[r2SCAN] NbPd4Pt2Zr [P4/mmm]: atomic volume = 16 Å³/atom
[r2SCAN] AlAuSe2 [I-42d]: formation enthalpy = -0.6 eV per atom
[PET-MAD-S 1.6 (machine-learned potential)] AgSbTe2 [Amm2]: atomic volume = 28 Å³/atom; vs measured: AgSbTe2 (P4/mmm): volume 27.91 Å³/atom (293 K, diffraction)
[PBEsol] ordered Ga0.75Al0.25P0.25Sb0.75 [R3m], +1% (0001) biaxial strain: density of electronic states g(E) within roughly 0.2 eV on either side of the Fermi level = 0.049 states/eV per atom, ΔE vs. the undeformed cell = 1.876 meV/atom, mean in-plane normal stress in the tension-positive convention = 1.179 GPa
[rVV10] thiourea (CH4N2S) [Pnma]: conduction-band effective mass = 1.52 mₑ
[PBEsol] Ba2O9PbZr3 [C2], +1.2% (100) biaxial strain: atomic volume = 15 Å³/atom
[r2SCAN+D4] Hg3La3Sb4 [I-43d]: atomic volume = 29 Å³/atom
[r2SCAN] SrNiO3 [P63mc], -2.25% biaxial strain in the (11-20) plane, other dimensions held (remark: doubtful): hole effective mass (harmonic mean over directions) = 3.847 mₑ
[PBEsol] RhRuAl [Fmmm]: atomic volume = 14 Å³/atom
[TASK] InSbSe4 [C2/m]: density of electronic states g(E) within roughly 0.2 eV on either side of the Fermi level = 0.424 states/eV per atom
[r2SCAN-L] AlO4W [C2/m], +2% (100) biaxial strain (remark: doubtful): conduction-band effective mass = 2.46 mₑ
[TASK] AgCr3O8 [C2/m]: total magnetic moment per atom = 0.2 μ_B/atom
[HSE06] Cs3RhF6 [C2/m], +2% uniaxial strain along [010], other dimensions held: theoretical lowest direct bandgap = 4.656 eV
[r2SCAN] AlSbSi [P3m1], +1.5% (11-20) biaxial strain: theoretical bandgap energy = 0.2 eV
[GFN1-xTB (tight binding)] ordered Si0.5Ge0.5 [P3m1]: atomic volume = 23 Å³/atom
[r2SCAN] Al4AsBi5Ga2 [P3m1], -1% (11-20) biaxial strain: theoretical bandgap energy = 0.0 eV
[HSE06] Fe7Pt9 [I4/mmm] (remark: not the ground state): atomic volume = 15 Å³/atom
[HSE06] Hf2S3Se, sheet: ionization potential (IP) = 6.6 eV
[PBEsol] SrCu2Ga2 [P4/nmm]: theoretical bandgap energy = 0.0 eV
[r2SCAN] LiO3 [Imm2], strained +2.4% in shear between [010] and [100]: mean nearest-neighbor separation = 1.532 Å, min. Li–1NN distance = 2.074 Å, longest center-to-vertex distance in the Li coordination polyhedron = 2.223 Å
[revTPSS] O7SSn4 [R3]: median optical excitation energy = 5.679 eV
[r2SCAN] Au2GaMg [Fm-3m]: density of electronic states g(E) within roughly 0.2 eV on either side of the Fermi level = 0.268 states/eV per atom, average Fermi velocity = 11.85 10⁵ m/s, elastic tensor component C11 = 100.3 GPa, elastic tensor component C12 = 100.4 GPa, elastic tensor component C44 = 32.03 GPa
[SOGGA] Ge4Sn4S2Te5Se [P2/m], +1.5% biaxial strain in the (001) plane: atomic volume = 26 Å³/atom
[HSE06] BeCu4Ge2Se6Te2Zn [Pm], -1.6% (001) biaxial strain: theoretical lowest direct bandgap = 0.530 eV
[mBJ] BaSc2Se4O12 [P-1] (remark: doubtful): conduction-band effective mass = 1.87 mₑ
[rev-vdW-DF2] ReSeTe [P6_3mc] (remark: doubtful: it relaxed to a cell whose proportions differ from the given one's by over 8%): atomic volume = 22 Å³/atom
[r2SCAN+D3(BJ)] C4H3BrN2 [P2_1/c], external pressure of 6 GPa: unit cell dimension a = 5.837 Å, b-axis lattice constant = 11.55 Å, c = 6.220 Å, ρ_calc = 2.743 g/cc, mean nearest-neighbor separation = 1.238 Å, min. N–1NN distance = 1.325 Å; vs measured: C4H3BrN2 (P21/c): a = 6.137 Å (single crystal, 193 K, single-crystal X-ray diffraction, on the paper's own axes)
[PBEsol] ordered NaGaSe0.5Te1.5 [Fmm2], -2.4% (010) biaxial strain: longest center-to-vertex distance in the Ga coordination polyhedron = 2.645 Å, ε⊥ (normal to the (010) plane) = 1.522 %
[HSE06+D3(BJ)] P5Sb [Cm] (remark: doubtful: it includes the strain energy of another functional's geometry): formation enthalpy = 0.1 eV per atom
[SCAN+rVV10] PtSnTe4 [C2/m]: formation enthalpy = -0.3 eV per atom
[PBEsol] KSe3 [C2]: unit cell dimension a = 12.59 Å, b-axis lattice constant = 6.279 Å, c = 6.407 Å, ρ_calc = 3.621 g/cc, mean nearest-neighbor separation = 2.584 Å, conventional unit cell angle β = 91.56 degrees
[r2SCAN] SSeTa, sheet, +3% uniaxial strain along the shortest lattice vector: mean nearest-neighbor separation = 2.502 Å, thickness t measured between outermost atomic centres = 3.184 Å, min. Se–1NN distance = 2.591 Å, longest center-to-vertex distance in the Se coordination polyhedron = 2.623 Å, in-plane strain perpendicular to the loading direction = -1.054 %